G₀W₀@r2SCAN run on ZnGeAsP (I212121, no. 24), start: r²SCAN finished: least direct gap by G0W0 from r2SCAN = 1.77 eV, excess of the least direct gap over the band gap by G0W0 from r2SCAN = 0.04 eV
G₀W₀@r2SCAN run on Bi4Te3Se3 (R3m), start: r²SCAN finished: least direct gap by G0W0 from r2SCAN = 0.68 eV, excess of the least direct gap over the band gap by G0W0 from r2SCAN = 0.00 eV
G₀W₀@r2SCAN run on Bi2SeS2 (R-3m, no. 166), start: r²SCAN finished: least direct gap by G0W0 from r2SCAN = 1.35 eV, excess of the least direct gap over the band gap by G0W0 from r2SCAN = 0.00 eV
G₀W₀@r2SCAN run on monoclinic GeAs, start: r²SCAN finished: least direct gap by G0W0 from r2SCAN = 1.15 eV, excess of the least direct gap over the band gap by G0W0 from r2SCAN = 0.00 eV [expt.: band gap 0.8 eV (monoclinic layered, single crystal, 77 K, scanning tunnelling spectroscopy)]
G₀W₀@r2SCAN run on SrCaSn (Pnma, no. 62), start: r²SCAN finished: least direct gap by G0W0 from r2SCAN = 0.84 eV, excess of the least direct gap over the band gap by G0W0 from r2SCAN = 0.00 eV
G₀W₀@r2SCAN run on ZnAlPS (R3m, no. 160), start: r²SCAN finished: least direct gap by G0W0 from r2SCAN = 3.47 eV, excess of the least direct gap over the band gap by G0W0 from r2SCAN = 0.07 eV
G₀W₀@r2SCAN run on ZnBe3Te4 (P-43m, no. 215), start: r²SCAN finished: least direct gap by G0W0 from r2SCAN = 3.14 eV, excess of the least direct gap over the band gap by G0W0 from r2SCAN = 0.00 eV
G₀W₀@r2SCAN run on Ga2GeS (I-42d, no. 122), start: r²SCAN finished: least direct gap by G0W0 from r2SCAN = 1.67 eV, excess of the least direct gap over the band gap by G0W0 from r2SCAN = 0.00 eV
G₀W₀@r2SCAN run on GaNb3O9 (Pmc21, no. 26), start: r²SCAN finished: least direct gap by G0W0 from r2SCAN = 4.35 eV, excess of the least direct gap over the band gap by G0W0 from r2SCAN = 0.03 eV
G₀W₀@r2SCAN run on LiB6C (Amm2, no. 38), start: r²SCAN finished: least direct gap by G0W0 from r2SCAN = 2.66 eV, excess of the least direct gap over the band gap by G0W0 from r2SCAN = 0.20 eV
G₀W₀@r2SCAN run on tetradymite-type Sb2Te2Se (R-3m, no. 166), start: r²SCAN finished: least direct gap by G0W0 from r2SCAN = 0.42 eV, excess of the least direct gap over the band gap by G0W0 from r2SCAN = 0.00 eV [expt.: band gap 0.34 eV (296 K, optical transmission)]
G₀W₀@r2SCAN run on Sr2AuBi (Fm-3m), start: r²SCAN finished: least direct gap by G0W0 from r2SCAN = 0.84 eV, excess of the least direct gap over the band gap by G0W0 from r2SCAN = 0.00 eV
G₀W₀@r2SCAN run on TlGe3SbTe5 (R3m), start: r²SCAN finished: least direct gap by G0W0 from r2SCAN = 0.79 eV, excess of the least direct gap over the band gap by G0W0 from r2SCAN = 0.12 eV
G₀W₀@r2SCAN run on K2SmF5 (Pnma, no. 62) (remark: 4f levels left out) finished: least direct gap by G0W0 from r2SCAN = 11.28 eV, excess of the least direct gap over the band gap by G0W0 from r2SCAN = 0.00 eV
G₀W₀@r2SCAN run on Ca3SnSe4 (P4/mmm, no. 123), start: r²SCAN finished: least direct gap by G0W0 from r2SCAN = 0.93 eV, excess of the least direct gap over the band gap by G0W0 from r2SCAN = 0.02 eV
G₀W₀@r2SCAN run on Ba2InNbO6 (Fm-3m), start: r²SCAN finished: least direct gap by G0W0 from r2SCAN = 5.62 eV, excess of the least direct gap over the band gap by G0W0 from r2SCAN = 0.06 eV
G₀W₀@r2SCAN run on CF4 (C2/c, no. 15), start: r²SCAN finished: least direct gap by G0W0 from r2SCAN = 15.75 eV, excess of the least direct gap over the band gap by G0W0 from r2SCAN = 0.09 eV
G₀W₀@r2SCAN run on Al5As3Se3 (Pmm2), start: r²SCAN finished: least direct gap by G0W0 from r2SCAN = 2.66 eV, excess of the least direct gap over the band gap by G0W0 from r2SCAN = 0.00 eV
G₀W₀@r2SCAN run on pyrochlore La2Ce2O7, start: r²SCAN finished: least direct gap by G0W0 from r2SCAN = 4.49 eV, excess of the least direct gap over the band gap by G0W0 from r2SCAN = 0.06 eV
G₀W₀@r2SCAN run on Na2GeO3 (Cmc21, no. 36), start: r²SCAN finished: least direct gap by G0W0 from r2SCAN = 6.58 eV, excess of the least direct gap over the band gap by G0W0 from r2SCAN = 0.25 eV
G₀W₀@r2SCAN run on Mg2GaSbN4 (Pmn21), start: r²SCAN finished: least direct gap by G0W0 from r2SCAN = 3.00 eV, excess of the least direct gap over the band gap by G0W0 from r2SCAN = 0.00 eV
G₀W₀@r2SCAN run on CdZnSi2As4 (I-4, no. 82), start: r²SCAN finished: least direct gap by G0W0 from r2SCAN = 1.79 eV, excess of the least direct gap over the band gap by G0W0 from r2SCAN = 0.00 eV
G₀W₀@r2SCAN run on Tb2Te3 (Fddd, no. 70), start: r²SCAN (remark: 4f levels left out) finished: least direct gap by G0W0 from r2SCAN = 1.61 eV, excess of the least direct gap over the band gap by G0W0 from r2SCAN = 0.00 eV
G₀W₀@r2SCAN run on ScGeTe3 (P-31m, no. 162), start: r²SCAN finished: least direct gap by G0W0 from r2SCAN = 1.70 eV, excess of the least direct gap over the band gap by G0W0 from r2SCAN = 0.41 eV
G₀W₀@r2SCAN run on GaSiSe (R-3m, no. 166), start: r²SCAN finished: least direct gap by G0W0 from r2SCAN = 2.00 eV, excess of the least direct gap over the band gap by G0W0 from r2SCAN = 0.00 eV
G₀W₀@r2SCAN run on AcTaO4 (Cmc21) finished: least direct gap by G0W0 from r2SCAN = 5.35 eV, excess of the least direct gap over the band gap by G0W0 from r2SCAN = 0.11 eV
G₀W₀@r2SCAN run on NdSc3Zr4O14 (R-3m, no. 166) (remark: 4f levels left out) finished: least direct gap by G0W0 from r2SCAN = 4.23 eV, excess of the least direct gap over the band gap by G0W0 from r2SCAN = 0.03 eV
G₀W₀@r2SCAN run on Sm2O2Te (I4/mmm), start: r²SCAN (remark: 4f levels left out) finished: least direct gap by G0W0 from r2SCAN = 3.67 eV, excess of the least direct gap over the band gap by G0W0 from r2SCAN = 0.90 eV
G₀W₀@r2SCAN run on CsZr2Br9 (P2/c, no. 13) finished: least direct gap by G0W0 from r2SCAN = 4.94 eV, excess of the least direct gap over the band gap by G0W0 from r2SCAN = 0.09 eV
G₀W₀@r2SCAN run on LaYTe3 (Cmcm), start: r²SCAN finished: least direct gap by G0W0 from r2SCAN = 1.40 eV, excess of the least direct gap over the band gap by G0W0 from r2SCAN = 0.40 eV
G₀W₀@r2SCAN run on SrBe2N2 (I4/mcm), start: r²SCAN finished: least direct gap by G0W0 from r2SCAN = 3.72 eV, excess of the least direct gap over the band gap by G0W0 from r2SCAN = 0.15 eV
G₀W₀@r2SCAN run on wurtzite MgTe, start: r²SCAN finished: least direct gap by G0W0 from r2SCAN = 4.07 eV, excess of the least direct gap over the band gap by G0W0 from r2SCAN = 0.00 eV [expt.: band gap 3.49 eV (β, wurtzite, direct)]